Benchmark for Ca2MgWO6 (P21/c)

### Highest zone-center phonon (calculated without LO-TO splitting)
| source | value | notes |
|---|---|---|
| measured | 836 cm⁻¹ | powder, Raman |
| HSE06 | 850 cm⁻¹ | calculated |
| r2SCAN | 832 cm⁻¹ | calculated |

### Volume
| source | value | notes |
|---|---|---|
| measured | 11.60 Å³/atom | 293 K, diffraction |
| r2SCAN+rVV10 | 11.45 Å³/atom | calculated |
| r2SCAN | 11.56 Å³/atom | calculated |
| MACE-MPA-0 (machine-learned potential) | 12.09 Å³/atom | calculated |
| CHGNet 0.3.0 (machine-learned potential) | 12.05 Å³/atom | calculated |
| r2SCAN+D3(BJ)-ATM | 11.47 Å³/atom | calculated |
| PBE | 11.89 Å³/atom | calculated |
| PBEsol | 11.52 Å³/atom | calculated |
| HSE06 | 11.57 Å³/atom | calculated |
| r2SCAN+U | 11.57 Å³/atom | calculated |
| SevenNet-l3i5 (machine-learned potential) | 12.06 Å³/atom | calculated |

### Static dielectric constant
| source | value | notes |
|---|---|---|
| measured | 18.37 | polycrystal, microwave dielectric measurement |
| r2SCAN | 19.2 | calculated |
| HSE06 | 20.3 | calculated |